First-principles data

In4Pt2Zr5 (space group Pnma) by r2SCAN → volume per atom 20.9 Å^3/atom
LuSScSe (space group R3m) by r2SCAN → volume per atom 20.1 Å^3/atom
Al3La6LiSe14 (space group P3) by r2SCAN → volume per atom 26.0 Å^3/atom
CaCu2NiSr2 (space group Cmcm) by r2SCAN → volume per atom 25.9 Å^3/atom
Ba9C48Ga8 (space group P-6m2) by r2SCAN+rVV10 → volume per atom 15.1 Å^3/atom
Al3Fe10Pd17 (space group C2) by r2SCAN → volume per atom 14.0 Å^3/atom
Al2CoCu (space group Cmme) by r2SCAN → volume per atom 12.1 Å^3/atom
As2MgO6 (space group P-31m) by HSE06 → volume per atom 9.9 Å^3/atom
La3N4Si (space group I4/mcm) by r2SCAN → volume per atom 15.8 Å^3/atom
CuO4Tc (space group Fd-3m) by r2SCAN+U+rVV10 → volume per atom 13.1 Å^3/atom
Ca9Mo2O9 (space group I4/mmm) by r2SCAN → volume per atom 14.1 Å^3/atom
AlRhF6 (space group Fm-3m) by r2SCAN → volume per atom 13.4 Å^3/atom
AlO3Sc perovskite by r2SCAN0 → volume per atom 9.1 Å^3/atom; vs measured: volume = 9.30 Å³/atom (293 K, diffraction)
BaBeS2 (space group I-42d) by HSEsol → volume per atom 21.2 Å^3/atom
Pt2Sn (space group P4/mmm) by r2SCAN+rVV10 → volume per atom 16.8 Å^3/atom
Hf2TeS3 (space group P-3m1) by r2SCAN+rVV10 → volume per atom 25.0 Å^3/atom
Zr6Ru4In3 (space group I4/mmm) by PBEsol → volume per atom 18.9 Å^3/atom
MgSnSb2 (space group I-42d) by HSE06+D3 → volume per atom 32.9 Å^3/atom
Cl2Sr4Te3 (space group P-3m1) by vdW-DF-cx → volume per atom 34.9 Å^3/atom
CuInTe2 (space group P41212) by r2SCAN+rVV10 → volume per atom 31.4 Å^3/atom; vs measured: CuInTe2 (I-42d): volume = 29.33 Å³/atom (diffraction)
CaO7Te2 (space group Imma) by r2SCAN → volume per atom 13.9 Å^3/atom
Ba5OTl3 (space group P4/nmm) by r2SCAN → volume per atom 37.1 Å^3/atom
AlBa2LaO5 (space group Pbcm) by HSE06 → volume per atom 15.9 Å^3/atom
ScVO3 (space group Pnma) by HSE06 → volume per atom 10.3 Å^3/atom
Sr2HfTiO6 (space group P21/c) by r2SCAN → volume per atom 12.8 Å^3/atom
Mg27Ni8O36Tc (space group P4/mmm) by r2SCAN+U → volume per atom 9.3 Å^3/atom
ClGaHP (space group P-3m1) by HSE06+D3 → volume per atom 20.2 Å^3/atom
MgPt3 (space group Pm-3m) by PBEsol → volume per atom 14.9 Å^3/atom; vs measured: MgPt3 (P4/mmm): volume = 14.00 Å³/atom (diffraction)
AcBiSc14Te14 (space group Cmcm) by r2SCAN+rVV10 → volume per atom 26.5 Å^3/atom
AlCdLiMgTe4 (space group I-4) by r2SCAN+rVV10 → volume per atom 31.6 Å^3/atom
K5OTl3 (space group Immm) by r2SCAN+rVV10 → volume per atom 32.8 Å^3/atom; vs measured: K5OTl3 (Cmcm): volume = 33.10 Å³/atom (273 K, diffraction)
C17H23 (space group P-3) by r2SCAN+rVV10 → volume per atom 8.5 Å^3/atom